Computed values

Task: estimate the r²SCAN result for ordered K0.5Na0.5CuSe [P-3m1] (-2% equibiaxial strain in (0001)).
Answer: lowest q = 0 optical phonon frequency ν_opt (minus sign if imaginary) 51.46 1/cm

Task: estimate the MACE-MPA-0 (machine-learned potential) result for CaLa3Cd4Si4 [C2/m] (remark: doubtful: the cell and its end members may not have kept one structure).
Answer: energy of mixing ΔE_mix (reference states: LaCdSi and CaCdSi, both in space group P63/mmc) -2.742 meV atom⁻¹

Task: estimate the GGA-PBEsol result for Ta3VW4 [Cmmm].
Answer: bulk modulus K 261 GPa

Task: estimate the rVV10 result for hexagonal Ge2Bi2Te5.
Answer: computed minimum direct band gap 0.574 eV

Q: What does HSE give for TeSeO6 [R-3] (uniaxial strain ε = -1.2% along [0001])?
A: The computed bandgap is 2.67 eV.

Q: What does GGA-PBEsol give for MgInBr2Cl [P4/mmm]?
A: The second-order elastic constant C13 is 19.43 GPa, the second-order elastic constant C33 is 71.24 GPa, the second-order elastic constant C44 is 16.19 GPa, the Poisson's ratio (Voigt–Reuss–Hill average) is 0.274, the longitudinal wave velocity of the polycrystalline aggregate is 3.711 km/s and the speed of sound (shear waves, polycrystal) is 2.070 km/s.

Q: What does HSE give for ordered Mg0.25Hg0.25Zn0.5Se [P-4m2]?
A: The lowest q = 0 optical phonon frequency ν_opt (minus sign if imaginary) is 32.33 1/cm.

Task: estimate the LDA result for ordered Mg0.5Zn0.5CuGa [P-3m1] (at the lattice parameters of MgIr2ZnGa2).
Answer: density of states within about 0.2 eV of the Fermi energy 0.269 states/eV per atom

Task: estimate the MACE-MPA-0 (machine-learned potential) result for In2AlGa3P6 [P1].
Answer: average volume per atom 22.7 Å³/atom

Task: estimate the optB86b-vdW result for Ba4BiP3O10 [P1] (remark: doubtful: it includes the strain energy of another functional's geometry).
Answer: E_form -2.50 eV per atom

Q: What does r²SCAN give for RbMgN3O6 [R3] (at the lattice parameters of CsMgN3O6)?
A: The static relative permittivity is 6.9.

Task: estimate the r²SCAN result for Ba6NaCd2In3 [Immm] (+2% equibiaxial strain in (010)).
Answer: computed bandgap 0.00 eV

Task: estimate the LDA result for hcp Sc.
Answer: average volume per atom 22.5 Å³/atom
In experiments on it, the volume is 24.97 Å³/atom (diffraction).

Q: What does r²SCAN give for ordered Sn0.25Si0.375Ge0.375 [Cm]?
A: The density is 4.600 g/cm3, the mean nearest-neighbour distance is 2.449 angstrom, the cell parameter a is 13.55 angstrom, the lattice parameter b is 4.090 angstrom, the c lattice constant is 7.132 angstrom and the conventional unit-cell parameter β is 99.85 deg.

Task: estimate the GFN1-xTB (tight binding) result for Sn4CGe3 [P3m1] (remark: without LO-TO splitting).
Answer: highest-frequency Γ mode without LO–TO splitting 555 1/cm

Q: What does r²SCAN give for Pb2MgS3 [P-3m1]?
A: The lowest q = 0 optical phonon frequency ν_opt (minus sign if imaginary) is 46.01 1/cm.

Task: estimate the r²SCAN result for Na2SiSeO6 [R3] (at the lattice parameters of Na2SiTeO6).
Answer: mean nearest-neighbour distance 1.923 angstrom and average of the 6 shortest interatomic distances from the Se site 1.848 angstrom

Q: What does r²SCAN+SOC give for Pt2In [P-1]?
A: The density of states within about 0.4 eV of the Fermi energy is 0.376 states/eV per atom.

Task: estimate the r²SCAN result for Ba2LuVO6 [Fm-3m] (at the lattice parameters of Ba2ScVO6).
Answer: mean nearest-neighbour distance 2.096 angstrom and average of the 6 shortest interatomic distances from the Lu site 2.158 angstrom

Q: What does vdW-DF2 give for CaTa2O6 [C2/m]?
A: The m_e* is 1.33 m_e.

Q: What does MACE-MPA-0 (machine-learned potential) give for La4AuGa [P4/mmm]?
A: The average volume per atom is 30.8 Å³/atom.

Q: What does PET-MAD-S 1.6 (machine-learned potential) give for MgPdInSn [P3m1]?
A: The average volume per atom is 23.0 Å³/atom.

Task: estimate the PET-OMat-S (machine-learned potential) result for TaCu2 [I4/mmm].
Answer: E_form 0.10 eV per atom

Task: estimate the LDA result for NbTe [P63/mmc].
Answer: computed bandgap 0.00 eV

Task: estimate the DD-PBE0 result for Mg3N2 [R-3c] (-1% uniaxial strain along [0001]).
Answer: computed bandgap 2.43 eV
In experiments on unstrained Mg3N2 (anti-bixbyite, Ia-3), the band gap is 2.8 eV.

Q: What does PET-OMAD-S (machine-learned potential) give for cotunnite (PbCl2) [Pnma] (at 2 GPa)?
A: The average volume per atom is 24.1 Å³/atom.
In the lab, PbCl2 (Pnma) at ambient pressure shows a volume of 25.91 Å³/atom (diffraction).

Q: What does GGA-PBEsol give for BaAgAl2 [R-3m]?
A: The ρ × λ parallel to the c axis is 20.22 10⁻¹⁶ Ω m², the Poisson's ratio (Voigt–Reuss–Hill average) is 0.261, the longitudinal wave velocity of the polycrystalline aggregate is 4.106 km/s, the speed of sound (shear waves, polycrystal) is 2.337 km/s and the θ_D from the mean sound velocity is 261.2 K.

Task: estimate the GGA-PBEsol result for ordered Zn2Sn0.5Si0.5O4 [I-4] (remark: doubtful: the cell and its end members may not have kept one structure).
Answer: energy of mixing ΔE_mix (reference states: Zn2SiO4 and Zn2SnO4, both in space group I-42d) 33.60 meV atom⁻¹

Task: estimate the r²SCAN result for SrHfPt [P4/nmm].
Answer: ρ(300 K) 32.7 micro-ohm cm

Q: What does r²SCAN give for Y2NiAg [Amm2] (+6.75% shear strain between [001] and [100])?
A: The lowest q = 0 optical phonon frequency ν_opt (minus sign if imaginary) is 91.31 1/cm.

Q: What does r²SCAN give for NbCoNiAl [F-43m] (uniaxial strain ε = +1% along [111]) (remark: without LO-TO splitting)?
A: The highest-frequency Γ mode without LO–TO splitting is 311 1/cm.

Q: What does HSE06+D3 give for GeIBr2 [C2/m] (at p = 2 GPa) (remark: without LO-TO splitting)?
A: The highest-frequency Γ mode without LO–TO splitting is 329 1/cm.